First-principles data

formula, space group, theory, result, expt.
Na₂ErBiS₄, P2/m, r²SCAN, "DOS effective mass md* of the conduction band 0.79 mₑ; Nc at 300 K 1.8e+19 per cm³; energy offset of the second conduction band from the first 0.32 eV; effective hole mass 0.73 mₑ; m*_DOS,h 1.1 mₑ; effective density of states in the valence band at 300 K 2.9e+19 per cm³", -
Li2BeTiO4, I-4, r²SCAN, "DOS effective mass md* of the conduction band 19 mₑ; Nc at 300 K 2.1e+21 per cm³; energy offset of the second conduction band from the first 0.07 eV; effective hole mass 4.7 mₑ; m*_DOS,h 10 mₑ; effective density of states in the valence band at 300 K 7.9e+20 per cm³", -
TeSO₄, Ima2, r²SCAN, "DOS effective mass md* of the conduction band 2.7 mₑ; Nc at 300 K 1.1e+20 per cm³; energy offset of the second conduction band from the first 0.11 eV; effective hole mass 4.0 mₑ; m*_DOS,h 7.3 mₑ; effective density of states in the valence band at 300 K 5e+20 per cm³", -
α-zinc metaphosphate, C2/c, r²SCAN, "DOS effective mass md* of the conduction band 0.47 mₑ; Nc at 300 K 8.2e+18 per cm³; energy offset of the second conduction band from the first 1.82 eV; effective hole mass 4.7 mₑ; m*_DOS,h 7.7 mₑ; effective density of states in the valence band at 300 K 5.3e+20 per cm³", -
red zinc diphosphide, -, r²SCAN, "DOS effective mass md* of the conduction band 1.6 mₑ; Nc at 300 K 5.1e+19 per cm³; energy offset of the second conduction band from the first 0.03 eV; effective hole mass 0.61 mₑ; m*_DOS,h 1.9 mₑ; effective density of states in the valence band at 300 K 6.7e+19 per cm³", "ZnP2 (P21/c): hole mass = 4.27 m_e (along a, exciton reflectivity and transmission spectra)"
PuHfF₇, P2₁, r²SCAN, "DOS effective mass md* of the conduction band 18 mₑ; Nc at 300 K 2e+21 per cm³; ΔE to next CB (same spin) 0.00 eV; E_CBM(opposite spin) − E_CBM 1.60 eV; m*_DOS,h 30 mₑ; effective density of states in the valence band at 300 K 4.1e+21 per cm³", -
Cm₂CF₂, P-3m1, r²SCAN, "DOS effective mass md* of the conduction band 0.92 mₑ; Nc at 300 K 2.2e+19 per cm³; ΔE to next CB (same spin) 0.00 eV; effective hole mass 2.0 mₑ; m*_DOS,h 6.2 mₑ; effective density of states in the valence band at 300 K 3.9e+20 per cm³", -
CsRb(O₂)Cl, Cm, r²SCAN+rVV10, "DOS effective mass md* of the conduction band 4.5 mₑ; Nc at 300 K 2.4e+20 per cm³; ΔE to next CB (same spin) 2.69 eV; E_CBM(opposite spin) − E_CBM 2.63 eV; effective hole mass 5.3 mₑ; m*_DOS,h 4.4 mₑ", -
Cu₂SiO₃, Imm2, r²SCAN, "DOS effective mass md* of the conduction band 0.62 mₑ; Nc at 300 K 1.2e+19 per cm³; energy offset of the second conduction band from the first 2.46 eV; effective hole mass 5.1 mₑ; m*_DOS,h 5.5 mₑ; effective density of states in the valence band at 300 K 3.2e+20 per cm³", -
Li₅UO₅, C2/m, r²SCAN+U, "DOS effective mass md* of the conduction band 8.9 mₑ; Nc at 300 K 6.7e+20 per cm³; ΔE to next CB (same spin) 0.01 eV; m*_DOS,h 31 mₑ; effective density of states in the valence band at 300 K 4.3e+21 per cm³; splitting between the top valence band and the next same-spin band 1.29 eV", -
K₂Ni₂TeO₆, C2/m, r²SCAN+U, "DOS effective mass md* of the conduction band 0.51 mₑ; Nc at 300 K 9.1e+18 per cm³; ΔE to next CB (same spin) 0.98 eV; effective hole mass 13 mₑ; m*_DOS,h 14 mₑ; effective density of states in the valence band at 300 K 1.3e+21 per cm³", -
Cs₄NpO₅, I4, r²SCAN+rVV10, "DOS effective mass md* of the conduction band 24 mₑ; Nc at 300 K 2.9e+21 per cm³; ΔE to next CB (same spin) 0.42 eV; m*_DOS,h 27 mₑ; effective density of states in the valence band at 300 K 3.5e+21 per cm³; splitting between the top valence band and the next same-spin band 0.58 eV", -
NiTi2O5, C2/c, r²SCAN+U, "DOS effective mass md* of the conduction band 5.0 mₑ; Nc at 300 K 2.8e+20 per cm³; ΔE to next CB (same spin) 0.00 eV; effective hole mass 7.8 mₑ; m*_DOS,h 17 mₑ; effective density of states in the valence band at 300 K 1.7e+21 per cm³", -
Gd2O2(SO4), C2/c, r²SCAN, "DOS effective mass md* of the conduction band 35 mₑ; Nc at 300 K 5.2e+21 per cm³; ΔE to next CB (same spin) 0.00 eV; effective hole mass 2.9 mₑ; m*_DOS,h 13 mₑ; effective density of states in the valence band at 300 K 1.2e+21 per cm³", -
KN3O4, P21/c, r²SCAN, "DOS effective mass md* of the conduction band 18 mₑ; Nc at 300 K 1.9e+21 per cm³; energy offset of the second conduction band from the first 0.00 eV; effective hole mass 20 mₑ; m*_DOS,h 19 mₑ; effective density of states in the valence band at 300 K 2e+21 per cm³", -
ScGaO₃, Pnma, r²SCAN, "DOS effective mass md* of the conduction band 1.6 mₑ; Nc at 300 K 4.9e+19 per cm³; energy offset of the second conduction band from the first 0.00 eV; effective hole mass 2.4 mₑ; m*_DOS,h 5.6 mₑ; effective density of states in the valence band at 300 K 3.4e+20 per cm³", -